Relaxed structures from a DFT study of Cd on Nb's site in LiNbO3 (R3c)

They can include metastable forms and reference structures, such as a clean host or a free molecule. Learned potentials proposed many of the starting structures, and made any amorphous part.

A periodic cell (CdLi16Nb15O48, charge -3), relaxed in r2SCAN with forces of up to 0.36 eV/Å left:
80
Lattice="-5.1376 -8.8986 0 -10.2753 0 0 -5.1376 -2.9662 -9.2559" pbc="T T T"
Li -5.141 -2.97 -9.098
Nb -17.971 -10.362 -8.554
Nb -12.869 -10.375 -8.554
Nb -15.403 -5.957 -8.552
Nb -10.273 -5.93 -8.532
O -9.365 -10.432 -7.779
O -14.633 -4.47 -7.786
O -6.828 -2.886 -7.785
O -14.553 -10.543 -7.678
O -17.267 -8.821 -7.678
O -12.167 -8.821 -7.679
O -14.424 -7.334 -7.671
O -9.308 -7.313 -7.659
O -11.957 -6.087 -7.663
O -6.831 -6.127 -7.685
O -9.565 -4.401 -7.66
O -11.831 -2.847 -7.679
Li -10.316 -8.976 -6.897
Li -15.415 -8.904 -6.945
Li -7.618 -4.451 -6.905
Li -12.887 -4.382 -6.9
Nb -12.83 -7.398 -6.223
Nb -7.731 -7.41 -6.225
Nb -10.272 -2.988 -6.224
Cd -5.136 -2.972 -6.226
O -8.673 -8.801 -5.351
O -13.563 -5.886 -5.352
O -16.085 -10.326 -5.342
O -11.079 -10.083 -5.313
O -13.841 -8.767 -5.341
O -16.319 -7.603 -5.335
O -11.18 -7.501 -5.341
O -8.469 -5.928 -5.35
O -6.284 -4.557 -5.319
O -11.18 -4.372 -5.347
O -13.458 -3.161 -5.318
O -8.596 -3.108 -5.347
Li -12.842 -10.364 -4.629
Li -5.156 -5.935 -4.624
Li -12.832 -1.492 -4.627
Li -10.274 -5.935 -4.54
Nb -10.33 -8.99 -3.96
Nb -12.896 -4.355 -3.961
Nb -7.601 -4.446 -3.964
Nb -15.413 -8.896 -3.923
O -9.6 -7.358 -3.081
O -11.844 -5.798 -3.08
O -9.373 -4.64 -3.085
O -6.816 -9.076 -3.04
O -11.967 -9.036 -2.959
O -14.725 -7.359 -3.037
O -6.738 -5.839 -2.96
O -4.28 -4.613 -3.045
O -12.121 -2.918 -2.959
O -6.992 -2.885 -3.037
O -9.289 -1.364 -3.034
O -4.145 -1.404 -3.043
Li -12.807 -7.353 -2.294
Li -7.779 -7.41 -2.298
Li -10.241 -3.034 -2.298
Li -5.137 -2.968 -2.286
Nb -10.278 -5.937 -1.727
Nb -5.146 -5.94 -1.597
Nb -7.713 -1.473 -1.597
Nb -2.56 -1.48 -1.596
O -8.438 -8.837 -0.771
O -11.287 -7.279 -0.77
O -13.712 -6.078 -0.772
O -8.603 -6.138 -0.77
O -10.928 -4.383 -0.769
O -8.682 -2.884 -0.771
O -13.548 -8.856 -0.709
O -6.108 -7.307 -0.718
O -5.823 -4.389 -0.711
O -3.564 -2.849 -0.711
O -6.032 -1.661 -0.705
O -11.176 -1.638 -0.711
Li -10.303 -8.85 -0.005
Li -12.789 -4.454 -0.01
Li -7.733 -4.493 -0.009

A periodic cell (CdLi16Nb15O48, charge -1, atomic moments summing to 1.7 μB), relaxed in r2SCAN with forces of up to 0.22 eV/Å left:
80
Lattice="-5.1376 -8.8986 0 -10.2753 0 0 -5.1376 -2.9662 -9.2559" pbc="T T T"
Li -17.963 -7.414 -9.254
Li -5.138 -2.956 -9.168
Nb -17.97 -10.361 -8.554
Nb -12.869 -10.38 -8.555
Nb -15.394 -5.947 -8.549
Nb -10.27 -5.93 -8.532
O -9.387 -10.452 -7.776
O -14.631 -4.454 -7.753
O -6.811 -2.898 -7.762
O -14.557 -10.555 -7.682
O -12.165 -8.854 -7.666
O -17.274 -8.82 -7.674
O -14.413 -7.331 -7.674
O -9.286 -7.295 -7.653
O -11.948 -6.118 -7.657
O -6.805 -6.117 -7.673
O -9.589 -4.393 -7.653
O -11.862 -2.837 -7.664
Li -15.415 -8.903 -6.933
Li -10.293 -8.94 -6.914
Li -7.659 -4.456 -6.916
Li -12.854 -4.416 -6.904
Cd -5.139 -2.964 -6.312
Nb -12.852 -7.41 -6.231
Nb -7.707 -7.422 -6.23
Nb -10.271 -2.962 -6.231
O -11.063 -10.119 -5.37
O -6.261 -4.522 -5.375
O -11.252 -4.336 -5.357
O -16.096 -10.318 -5.347
O -13.844 -8.781 -5.346
O -8.675 -8.785 -5.338
O -16.306 -7.597 -5.338
O -11.178 -7.577 -5.341
O -13.547 -5.892 -5.34
O -8.407 -5.89 -5.347
O -13.529 -3.15 -5.349
O -8.61 -3.12 -5.329
Li -17.972 -10.375 -4.628
Li -12.85 -10.37 -4.623
Li -10.273 -5.917 -4.578
Li -5.144 -5.941 -4.622
Nb -15.41 -8.897 -3.915
Nb -10.279 -8.927 -3.904
Nb -12.873 -4.42 -3.913
Nb -7.673 -4.434 -3.907
O -9.583 -7.352 -3.059
O -11.841 -5.818 -3.07
O -9.395 -4.64 -3.072
O -4.273 -4.606 -3.052
O -6.984 -2.896 -3.052
O -4.158 -1.402 -3.051
O -11.952 -9.06 -2.993
O -6.817 -9.088 -3.04
O -14.731 -7.355 -3.035
O -6.733 -5.819 -2.993
O -12.137 -2.925 -2.988
O -9.279 -1.365 -3.036
Li -12.828 -7.384 -2.302
Li -7.73 -7.415 -2.305
Li -10.253 -2.994 -2.307
Li -5.134 -2.968 -2.265
Nb -10.282 -5.93 -1.655
Nb -5.15 -5.943 -1.591
Nb -7.711 -1.467 -1.59
Nb -2.552 -1.484 -1.592
O -8.422 -8.842 -0.763
O -11.284 -7.291 -0.757
O -13.722 -6.083 -0.759
O -8.604 -6.124 -0.752
O -10.947 -4.388 -0.753
O -8.687 -2.875 -0.764
O -13.54 -8.844 -0.723
O -6.128 -7.304 -0.729
O -5.822 -4.391 -0.715
O -3.563 -2.846 -0.715
O -11.167 -1.651 -0.715
O -6.035 -1.662 -0.707
Li -10.288 -8.88 -0.002
Li -7.714 -4.46 -0.003

A periodic cell (CdLi16Nb15O48, charge +1), relaxed in r2SCAN with forces of up to 0.44 eV/Å left:
80
Lattice="-5.1376 -8.8986 0 -10.2753 0 0 -5.1376 -2.9662 -9.2559" pbc="T T T"
Li -17.962 -7.457 -9.248
Nb -17.957 -10.366 -8.577
Nb -15.405 -5.938 -8.593
Nb -10.213 -5.948 -8.581
Nb -12.821 -10.425 -8.531
O -11.93 -6.238 -7.754
O -14.485 -4.547 -7.806
O -6.885 -3.014 -7.826
O -14.549 -10.572 -7.693
O -9.333 -10.512 -7.722
O -17.283 -8.822 -7.672
O -14.425 -7.385 -7.685
O -9.235 -7.312 -7.701
O -6.768 -6.095 -7.661
O -11.839 -2.858 -7.714
O -9.626 -4.439 -7.624
O -12.09 -8.98 -7.503
Li -12.669 -4.538 -7.169
Li -10.159 -8.918 -7.06
Li -15.465 -8.94 -6.972
Li -7.721 -4.508 -6.882
Cd -5.158 -3.139 -6.478
Nb -12.96 -7.415 -6.355
Nb -10.278 -2.915 -6.278
Nb -7.687 -7.413 -6.236
O -16.102 -10.281 -5.387
O -11.183 -7.449 -5.375
O -8.444 -5.904 -5.386
O -13.536 -5.825 -5.413
O -11.46 -4.22 -5.41
O -13.783 -8.784 -5.335
O -8.732 -8.742 -5.333
O -16.292 -7.604 -5.345
O -6.235 -4.506 -5.269
O -8.674 -3.166 -5.326
O -10.705 -10.443 -4.968
Li -10.222 -5.665 -4.743
Li -7.605 -10.182 -4.576
Li -5.153 -5.944 -4.612
Li -7.746 -1.576 -4.499
O -4.485 -2.218 -4.209
Nb -10.418 -8.521 -4.015
Nb -7.594 -4.503 -3.968
Nb -15.374 -8.895 -3.932
Nb -12.796 -4.621 -3.882
O -12.309 -2.9 -3.16
O -6.798 -9.129 -3.066
O -9.433 -4.713 -3.102
O -4.245 -4.691 -3.099
O -9.267 -1.375 -3.065
O -4.26 -1.31 -3.069
O -11.956 -9.013 -3.042
O -14.705 -7.375 -3.038
O -11.838 -5.919 -3.036
O -6.737 -5.876 -2.96
O -7.053 -2.915 -3.036
O -9.471 -7.366 -2.95
Li -10.194 -3.027 -2.42
Li -7.644 -7.485 -2.271
Li -5.203 -3.077 -2.277
Li -12.843 -7.45 -2.185
Nb -5.134 -5.974 -1.613
Nb -10.163 -5.876 -1.577
Nb -7.694 -1.508 -1.61
Nb -2.499 -1.514 -1.605
O -8.423 -8.885 -0.839
O -13.502 -8.843 -0.759
O -11.226 -7.255 -0.764
O -13.712 -6.115 -0.761
O -10.976 -4.366 -0.77
O -5.778 -4.399 -0.775
O -8.686 -2.901 -0.8
O -3.537 -2.871 -0.758
O -6.119 -7.326 -0.704
O -8.539 -6.071 -0.656
O -11.119 -1.663 -0.748
O -6.019 -1.682 -0.731
Li -10.299 -8.87 -0.065
Li -7.624 -4.404 -0.11
Li -15.35 -8.883 -0.04

A periodic cell (CdLi16Nb15O48, charge +3, atomic moments summing to 1.7 μB), relaxed in r2SCAN with forces of up to 0.20 eV/Å left:
80
Lattice="-5.1376 -8.8986 0 -10.2753 0 0 -5.1376 -2.9662 -9.2559" pbc="T T T"
Nb -17.944 -10.382 -8.573
Nb -15.384 -5.94 -8.593
Nb -10.23 -5.93 -8.577
Nb -12.828 -10.406 -8.529
O -9.355 -10.509 -7.774
O -11.931 -6.23 -7.752
O -14.447 -4.564 -7.79
O -6.89 -2.992 -7.809
O -14.556 -10.577 -7.692
O -17.283 -8.826 -7.658
O -14.423 -7.398 -7.693
O -9.206 -7.273 -7.7
O -11.861 -2.857 -7.682
O -6.728 -6.075 -7.609
O -9.638 -4.424 -7.622
O -12.099 -8.974 -7.487
Li -10.175 -8.868 -7.273
Li -12.648 -4.548 -7.103
Li -15.449 -8.95 -6.959
Li -7.766 -4.47 -6.913
Cd -5.133 -3.144 -6.551
Nb -12.979 -7.403 -6.356
Nb -7.66 -7.428 -6.263
Nb -10.272 -2.903 -6.276
O -16.074 -10.268 -5.379
O -11.18 -7.353 -5.385
O -8.367 -5.877 -5.372
O -13.543 -5.816 -5.408
O -6.256 -4.598 -5.352
O -11.473 -4.197 -5.386
O -13.784 -8.766 -5.318
O -8.764 -8.76 -5.336
O -16.302 -7.615 -5.328
O -8.675 -3.188 -5.32
O -5.474 -1.691 -4.907
Li -10.231 -5.627 -4.83
Li -17.801 -10.172 -4.569
Li -15.398 -5.983 -4.575
Li -7.835 -1.557 -4.52
Nb -10.386 -8.431 -4.075
O -4.556 -2.235 -4.047
Nb -15.374 -8.897 -3.917
Nb -12.786 -4.626 -3.868
Nb -7.742 -4.531 -3.861
O -11.894 -9.083 -3.128
O -6.804 -9.14 -3.054
O -9.489 -4.668 -3.093
O -4.281 -4.676 -3.135
O -7.009 -2.958 -3.088
O -12.329 -2.89 -3.146
O -9.249 -1.38 -3.067
O -4.243 -1.285 -3.099
O -14.704 -7.374 -3.031
O -9.486 -7.305 -2.966
O -11.847 -5.925 -3.005
O -6.761 -5.861 -2.967
Li -10.255 -2.98 -2.415
Li -7.644 -7.493 -2.254
Li -12.846 -7.479 -2.226
Li -5.231 -3.174 -2.17
Nb -5.121 -5.981 -1.609
Nb -7.681 -1.515 -1.631
Nb -2.46 -1.514 -1.566
Nb -10.217 -5.899 -1.524
O -13.465 -8.852 -0.787
O -8.415 -8.881 -0.84
O -13.709 -6.115 -0.757
O -10.993 -4.362 -0.758
O -8.663 -2.905 -0.809
O -3.539 -2.86 -0.764
O -5.991 -1.702 -0.773
O -11.23 -7.295 -0.748
O -6.133 -7.314 -0.711
O -8.567 -6.066 -0.663
O -5.774 -4.424 -0.748
O -11.082 -1.646 -0.723
Li -10.264 -8.909 -0.081
Li -15.332 -8.845 -0.083
Li -7.62 -4.416 -0.091
Li -12.858 -4.474 -0.009

A periodic cell (CdLi16Nb15O48, charge -2, atomic moments summing to 0.9 μB), relaxed in r2SCAN with forces of up to 0.26 eV/Å left:
80
Lattice="-5.1376 -8.8986 0 -10.2753 0 0 -5.1376 -2.9662 -9.2559" pbc="T T T"
Li -17.951 -7.416 -9.254
Li -5.125 -2.955 -9.123
Nb -17.964 -10.351 -8.565
Nb -12.867 -10.375 -8.552
Nb -15.404 -5.945 -8.54
Nb -10.27 -5.929 -8.531
O -9.362 -10.427 -7.8
O -6.812 -2.889 -7.761
O -14.548 -10.544 -7.676
O -17.269 -8.811 -7.677
O -12.163 -8.841 -7.665
O -14.42 -7.325 -7.667
O -9.294 -7.306 -7.66
O -11.95 -6.105 -7.655
O -6.816 -6.113 -7.671
O -14.637 -4.446 -7.745
O -9.573 -4.397 -7.657
O -11.834 -2.838 -7.682
Li -10.294 -8.959 -6.923
Li -15.421 -8.902 -6.937
Li -7.637 -4.453 -6.894
Li -12.863 -4.384 -6.899
Cd -5.137 -2.972 -6.268
Nb -12.846 -7.4 -6.225
Nb -7.728 -7.414 -6.219
Nb -10.279 -2.975 -6.231
O -11.061 -10.112 -5.358
O -11.23 -4.353 -5.36
O -16.092 -10.32 -5.345
O -13.842 -8.776 -5.344
O -8.677 -8.804 -5.34
O -16.318 -7.602 -5.333
O -11.183 -7.558 -5.331
O -13.558 -5.891 -5.343
O -8.475 -5.932 -5.345
O -6.29 -4.543 -5.321
O -13.512 -3.145 -5.317
O -8.615 -3.116 -5.337
Li -17.965 -10.378 -4.635
Li -12.853 -10.377 -4.638
Li -10.285 -5.923 -4.557
Li -5.163 -5.939 -4.628
Nb -7.606 -4.45 -3.963
Nb -15.413 -8.896 -3.92
Nb -10.282 -8.942 -3.909
Nb -12.891 -4.381 -3.938
O -9.584 -7.367 -3.058
O -11.846 -5.805 -3.082
O -9.386 -4.655 -3.079
O -11.955 -9.052 -2.989
O -6.818 -9.088 -3.037
O -14.729 -7.357 -3.039
O -6.735 -5.835 -2.958
O -4.276 -4.608 -3.045
O -12.124 -2.922 -2.967
O -7.001 -2.892 -3.032
O -9.286 -1.361 -3.032
O -4.155 -1.404 -3.036
Li -12.813 -7.367 -2.303
Li -7.744 -7.411 -2.288
Li -10.235 -3.019 -2.307
Li -5.144 -2.971 -2.267
Nb -10.273 -5.904 -1.69
Nb -5.147 -5.942 -1.593
Nb -7.71 -1.474 -1.599
Nb -2.547 -1.486 -1.588
O -8.423 -8.841 -0.761
O -11.273 -7.277 -0.777
O -13.706 -6.074 -0.784
O -8.603 -6.125 -0.751
O -13.533 -8.846 -0.725
O -6.115 -7.305 -0.718
O -10.943 -4.375 -0.748
O -5.819 -4.39 -0.707
O -8.692 -2.867 -0.748
O -3.56 -2.846 -0.711
O -6.032 -1.664 -0.706
O -11.167 -1.64 -0.702
Li -10.299 -8.861 -0.005
Li -7.718 -4.469 -0.008

A periodic cell (CdLi16Nb15O48, atomic moments summing to 0.9 μB), relaxed in r2SCAN with forces of up to 0.66 eV/Å left:
80
Lattice="-5.1376 -8.8986 0 -10.2753 0 0 -5.1376 -2.9662 -9.2559" pbc="T T T"
Li -17.959 -7.449 -9.234
Nb -17.972 -10.359 -8.581
Nb -15.385 -5.98 -8.601
Nb -10.21 -5.957 -8.581
Nb -12.822 -10.412 -8.512
O -14.431 -4.558 -7.888
O -6.889 -3.011 -7.819
O -14.543 -10.549 -7.656
O -9.343 -10.527 -7.746
O -17.282 -8.824 -7.674
O -14.391 -7.369 -7.681
O -9.243 -7.325 -7.683
O -11.907 -6.232 -7.709
O -6.756 -6.098 -7.656
O -11.839 -2.847 -7.71
O -9.633 -4.428 -7.629
O -12.088 -8.951 -7.52
Li -12.656 -4.547 -7.162
Li -15.436 -8.898 -6.953
Li -10.176 -8.968 -6.931
Li -7.744 -4.509 -6.885
Cd -5.157 -3.26 -6.555
Nb -12.868 -7.427 -6.274
Nb -10.292 -2.911 -6.262
Nb -7.69 -7.402 -6.233
O -16.134 -10.299 -5.356
O -8.476 -5.912 -5.379
O -13.541 -5.817 -5.407
O -11.453 -4.24 -5.405
O -13.809 -8.787 -5.341
O -8.693 -8.74 -5.313
O -16.29 -7.6 -5.344
O -11.188 -7.564 -5.301
O -6.29 -4.551 -5.304
O -8.676 -3.153 -5.331
O -10.795 -10.362 -5.169
Li -10.246 -5.799 -4.657
O -4.569 -2.306 -4.688
Li -5.152 -5.938 -4.616
Li -7.713 -10.241 -4.521
Li -7.712 -1.547 -4.535
Nb -7.623 -4.488 -3.967
Nb -15.389 -8.895 -3.924
Nb -10.277 -8.703 -3.874
Nb -12.796 -4.599 -3.882
O -12.317 -2.893 -3.155
O -9.443 -4.663 -3.093
O -4.263 -4.667 -3.117
O -7.026 -2.9 -3.074
O -9.268 -1.37 -3.063
O -6.784 -9.096 -3.025
O -11.934 -9.05 -3.032
O -14.713 -7.365 -3.038
O -9.485 -7.276 -2.992
O -11.854 -5.894 -3.017
O -6.751 -5.853 -2.953
O -4.18 -1.196 -2.879
Li -5.115 -2.955 -2.528
Li -10.249 -2.985 -2.391
Li -7.64 -7.449 -2.256
Li -12.838 -7.463 -2.215
Nb -10.161 -5.878 -1.58
Nb -5.138 -5.942 -1.613
Nb -7.688 -1.525 -1.613
Nb -2.551 -1.475 -1.581
O -13.489 -8.841 -0.78
O -8.405 -8.833 -0.754
O -11.213 -7.259 -0.765
O -13.708 -6.103 -0.77
O -10.984 -4.373 -0.763
O -8.67 -2.936 -0.827
O -11.12 -1.686 -0.772
O -6.114 -7.299 -0.699
O -8.541 -6.067 -0.651
O -5.789 -4.395 -0.75
O -3.512 -2.872 -0.711
O -6.031 -1.68 -0.705
Li -15.352 -8.901 -0.096
Li -10.304 -8.88 -0.033
Li -7.632 -4.415 -0.028

A periodic cell (CdLi16Nb15O48, charge +2, atomic moments summing to 0.9 μB), relaxed in r2SCAN with forces of up to 0.51 eV/Å left:
80
Lattice="-5.1376 -8.8986 0 -10.2753 0 0 -5.1376 -2.9662 -9.2559" pbc="T T T"
Nb -17.932 -10.37 -8.583
Nb -15.401 -5.939 -8.581
Nb -10.224 -5.934 -8.578
Nb -12.827 -10.415 -8.522
O -9.348 -10.54 -7.752
O -14.493 -4.546 -7.765
O -6.886 -2.999 -7.81
O -14.558 -10.577 -7.692
O -17.286 -8.837 -7.659
O -14.421 -7.384 -7.688
O -9.221 -7.297 -7.71
O -11.932 -6.231 -7.746
O -11.857 -2.865 -7.698
O -6.761 -6.111 -7.644
O -9.629 -4.43 -7.622
O -12.089 -8.981 -7.485
Li -10.161 -8.893 -7.218
Li -12.672 -4.546 -7.12
Li -15.457 -8.941 -6.964
Li -7.725 -4.493 -6.879
Cd -5.147 -3.114 -6.492
Nb -12.973 -7.408 -6.352
Nb -10.279 -2.907 -6.274
Nb -7.692 -7.42 -6.243
O -16.09 -10.275 -5.38
O -8.77 -8.782 -5.353
O -11.186 -7.399 -5.377
O -8.44 -5.922 -5.371
O -13.543 -5.82 -5.403
O -11.476 -4.207 -5.4
O -13.792 -8.772 -5.328
O -16.311 -7.609 -5.333
O -6.253 -4.509 -5.315
O -8.678 -3.175 -5.325
O -5.531 -1.674 -4.869
Li -10.233 -5.64 -4.755
Li -17.836 -10.181 -4.563
Li -5.149 -5.929 -4.618
Li -7.836 -1.558 -4.492
Nb -10.388 -8.477 -4.056
O -4.515 -2.251 -4.075
Nb -7.616 -4.509 -3.953
Nb -15.379 -8.884 -3.921
Nb -12.792 -4.618 -3.866
O -11.917 -9.06 -3.1
O -6.8 -9.13 -3.052
O -9.432 -4.707 -3.092
O -4.25 -4.692 -3.092
O -12.312 -2.892 -3.149
O -9.262 -1.37 -3.062
O -4.225 -1.281 -3.073
O -14.696 -7.373 -3.03
O -9.481 -7.35 -2.953
O -11.835 -5.917 -3.022
O -6.731 -5.875 -2.978
O -7.045 -2.929 -3.049
Li -10.209 -3.011 -2.424
Li -7.637 -7.482 -2.258
Li -12.835 -7.463 -2.215
Li -5.222 -3.134 -2.203
Nb -5.131 -5.978 -1.606
Nb -10.172 -5.864 -1.563
Nb -7.69 -1.506 -1.617
Nb -2.471 -1.515 -1.576
O -8.415 -8.883 -0.832
O -13.483 -8.838 -0.783
O -11.234 -7.26 -0.758
O -10.976 -4.359 -0.761
O -5.782 -4.412 -0.759
O -8.675 -2.892 -0.785
O -3.54 -2.864 -0.762
O -6.129 -7.323 -0.704
O -13.719 -6.114 -0.741
O -8.547 -6.074 -0.657
O -11.093 -1.654 -0.723
O -6.006 -1.692 -0.75
Li -15.342 -8.858 -0.062
Li -10.276 -8.883 -0.087
Li -7.627 -4.408 -0.095
Li -12.841 -4.478 0

A periodic cell (CdLi16Nb15O48, charge -5), relaxed in r2SCAN with forces of up to 0.29 eV/Å left:
80
Lattice="-5.1376 -8.8986 0 -10.2753 0 0 -5.1376 -2.9662 -9.2559" pbc="T T T"
Li -5.146 -2.945 -9.106
Nb -12.845 -10.444 -8.631
Nb -10.252 -5.992 -8.622
Nb -15.409 -5.946 -8.554
Nb -17.969 -10.353 -8.547
O -9.365 -10.429 -7.769
O -14.624 -4.469 -7.777
O -6.819 -2.93 -7.776
O -14.556 -10.535 -7.662
O -17.251 -8.828 -7.661
O -14.451 -7.328 -7.67
O -9.284 -7.342 -7.665
O -11.967 -6.073 -7.657
O -6.833 -6.12 -7.679
O -11.858 -2.848 -7.673
O -12.221 -8.848 -7.629
O -9.615 -4.428 -7.601
Li -10.341 -8.986 -6.914
Li -15.389 -8.917 -6.949
Li -7.648 -4.468 -6.903
Li -12.867 -4.399 -6.92
Nb -12.766 -7.387 -6.308
Nb -10.206 -2.995 -6.301
Nb -7.746 -7.412 -6.223
Cd -5.159 -2.979 -6.222
O -13.568 -5.858 -5.361
O -16.093 -10.324 -5.343
O -11.088 -10.082 -5.306
O -8.667 -8.807 -5.337
O -13.842 -8.69 -5.288
O -16.334 -7.584 -5.339
O -11.145 -7.496 -5.345
O -8.477 -5.925 -5.344
O -6.272 -4.583 -5.299
O -11.189 -4.293 -5.273
O -13.502 -3.111 -5.303
O -8.557 -3.109 -5.344
Li -12.854 -10.339 -4.641
Li -15.407 -5.968 -4.635
Li -12.806 -1.495 -4.624
Li -10.284 -5.897 -4.544
Nb -12.893 -4.406 -4.06
Nb -15.389 -8.955 -4.008
Nb -10.34 -8.973 -3.955
Nb -7.6 -4.441 -3.951
O -9.593 -7.351 -3.073
O -11.843 -5.815 -3.064
O -9.376 -4.631 -3.078
O -6.826 -9.06 -3.029
O -11.975 -9.024 -2.954
O -14.778 -7.389 -2.974
O -4.286 -4.607 -3.021
O -6.97 -2.889 -3.025
O -9.267 -1.396 -3.039
O -4.174 -1.384 -3.032
O -6.774 -5.84 -2.942
O -12.178 -2.94 -2.921
Li -12.832 -7.361 -2.301
Li -7.766 -7.429 -2.287
Li -10.279 -3.043 -2.321
Li -5.107 -2.977 -2.283
Nb -10.292 -5.939 -1.72
Nb -5.085 -5.946 -1.676
Nb -2.495 -1.469 -1.68
Nb -7.729 -1.478 -1.595
O -8.451 -8.817 -0.77
O -11.275 -7.295 -0.753
O -13.679 -6.082 -0.763
O -8.626 -6.109 -0.762
O -10.945 -4.383 -0.763
O -8.669 -2.9 -0.757
O -13.556 -8.858 -0.701
O -5.838 -4.386 -0.702
O -3.569 -2.774 -0.662
O -11.132 -1.641 -0.722
O -6.048 -1.637 -0.708
O -6.116 -7.239 -0.643
Li -10.277 -8.875 -0.01
Li -7.707 -4.52 -0.01
Li -12.802 -4.423 -0.027

A periodic cell (CdLi16Nb15O48, charge -4, atomic moments summing to 0.9 μB), relaxed in r2SCAN with forces of up to 0.37 eV/Å left:
80
Lattice="-5.1376 -8.8986 0 -10.2753 0 0 -5.1376 -2.9662 -9.2559" pbc="T T T"
Li -5.143 -2.958 -9.096
Nb -17.969 -10.357 -8.551
Nb -12.86 -10.418 -8.593
Nb -10.258 -5.97 -8.593
Nb -15.406 -5.947 -8.554
O -9.361 -10.434 -7.773
O -14.632 -4.465 -7.784
O -6.821 -2.91 -7.778
O -14.552 -10.531 -7.658
O -17.257 -8.825 -7.67
O -14.435 -7.325 -7.674
O -9.293 -7.329 -7.663
O -11.961 -6.071 -7.652
O -6.832 -6.125 -7.683
O -11.838 -2.846 -7.68
O -12.201 -8.838 -7.65
O -9.594 -4.412 -7.63
Li -10.33 -8.982 -6.907
Li -15.4 -8.901 -6.942
Li -7.635 -4.461 -6.906
Li -12.88 -4.379 -6.903
Nb -12.786 -7.383 -6.28
Nb -10.235 -3.002 -6.266
Nb -7.743 -7.411 -6.227
Cd -5.147 -2.975 -6.219
O -16.09 -10.336 -5.336
O -11.085 -10.082 -5.312
O -8.671 -8.806 -5.346
O -13.844 -8.713 -5.31
O -16.329 -7.602 -5.342
O -11.158 -7.499 -5.345
O -13.568 -5.875 -5.342
O -8.473 -5.927 -5.346
O -6.279 -4.572 -5.312
O -11.182 -4.333 -5.306
O -13.475 -3.144 -5.32
O -8.575 -3.107 -5.345
Li -12.852 -10.347 -4.64
Li -15.424 -5.96 -4.628
Li -12.823 -1.494 -4.627
Li -10.278 -5.919 -4.543
Nb -10.334 -8.981 -3.959
Nb -15.395 -8.935 -3.984
Nb -12.902 -4.391 -4.013
Nb -7.598 -4.443 -3.958
O -9.596 -7.354 -3.078
O -11.844 -5.808 -3.073
O -9.373 -4.636 -3.081
O -6.821 -9.063 -3.029
O -11.97 -9.031 -2.957
O -14.76 -7.376 -2.997
O -6.753 -5.839 -2.954
O -4.285 -4.6 -3.023
O -6.98 -2.889 -3.031
O -9.273 -1.382 -3.038
O -4.157 -1.392 -3.042
O -12.157 -2.936 -2.938
Li -12.821 -7.359 -2.3
Li -7.773 -7.416 -2.291
Li -10.26 -3.038 -2.311
Li -5.123 -2.964 -2.273
Nb -10.284 -5.937 -1.721
Nb -2.517 -1.466 -1.653
Nb -5.11 -5.951 -1.643
Nb -7.725 -1.476 -1.6
O -8.446 -8.828 -0.76
O -11.279 -7.288 -0.763
O -13.693 -6.078 -0.766
O -8.616 -6.126 -0.768
O -10.937 -4.385 -0.765
O -8.678 -2.893 -0.766
O -13.549 -8.855 -0.707
O -6.115 -7.266 -0.671
O -5.831 -4.393 -0.697
O -3.57 -2.797 -0.683
O -6.042 -1.657 -0.712
O -11.151 -1.642 -0.721
Li -10.295 -8.869 -0.004
Li -7.723 -4.504 -0.007
Li -12.799 -4.432 -0.019

A periodic cell (CdLi16Nb15O48, atomic moments summing to 0.8 μB), relaxed in r2SCAN with forces of up to 0.11 eV/Å left:
80
Lattice="-5.1376 -8.8986 0 -10.2753 0 0 -5.1376 -2.9662 -9.2559" pbc="T T T"
Li -7.698 -7.401 -9.253
Li -12.829 -7.418 -9.246
Li -10.295 -2.969 -9.248
Li -5.137 -2.958 -9.203
Nb -17.988 -10.356 -8.556
Nb -12.861 -10.392 -8.552
Nb -15.389 -5.941 -8.553
Nb -10.27 -5.931 -8.54
O -9.389 -10.428 -7.79
O -14.612 -4.452 -7.767
O -6.833 -2.917 -7.777
O -14.565 -10.557 -7.671
O -17.274 -8.804 -7.673
O -14.408 -7.333 -7.666
O -9.268 -7.277 -7.652
O -11.945 -6.145 -7.663
O -9.619 -4.385 -7.655
O -11.888 -2.832 -7.652
O -12.151 -8.88 -7.643
O -6.786 -6.084 -7.649
Li -15.414 -8.898 -6.927
Li -10.269 -8.9 -6.938
Li -12.829 -4.465 -6.946
Li -7.727 -4.441 -6.938
Cd -5.138 -2.971 -6.338
Nb -12.872 -7.424 -6.236
Nb -7.677 -7.433 -6.242
Nb -10.278 -2.926 -6.244
O -11.089 -10.111 -5.378
O -8.361 -5.854 -5.358
O -6.254 -4.576 -5.357
O -11.324 -4.307 -5.368
O -16.101 -10.304 -5.34
O -13.846 -8.79 -5.336
O -8.678 -8.752 -5.337
O -16.294 -7.6 -5.331
O -11.169 -7.624 -5.343
O -13.525 -5.899 -5.347
O -13.48 -3.105 -5.342
O -8.636 -3.142 -5.338
Li -7.672 -10.322 -4.584
Li -15.387 -5.98 -4.59
Li -10.277 -5.931 -4.601
Li -7.739 -1.49 -4.6
Nb -15.404 -8.9 -3.904
Nb -10.27 -8.876 -3.88
Nb -12.822 -4.462 -3.875
Nb -7.735 -4.46 -3.874
O -9.553 -7.33 -3.052
O -11.842 -5.864 -3.058
O -9.44 -4.624 -3.066
O -4.293 -4.595 -3.119
O -6.981 -2.895 -3.099
O -4.153 -1.413 -3.101
O -11.937 -9.055 -2.988
O -6.817 -9.097 -3.041
O -14.733 -7.344 -3.04
O -6.761 -5.815 -2.968
O -12.137 -2.952 -2.963
O -9.278 -1.368 -3.031
Li -12.847 -7.411 -2.286
Li -7.708 -7.431 -2.29
Li -10.265 -2.973 -2.282
Li -5.138 -2.967 -2.287
Nb -10.275 -5.936 -1.599
Nb -5.148 -5.937 -1.599
Nb -7.707 -1.473 -1.599
Nb -2.559 -1.483 -1.593
O -8.437 -8.834 -0.781
O -13.71 -6.071 -0.78
O -8.681 -2.882 -0.77
O -13.528 -8.841 -0.735
O -11.262 -7.305 -0.744
O -6.125 -7.293 -0.725
O -8.597 -6.098 -0.736
O -10.964 -4.397 -0.738
O -5.812 -4.387 -0.725
O -3.569 -2.843 -0.721
O -11.173 -1.657 -0.72
O -6.032 -1.669 -0.719
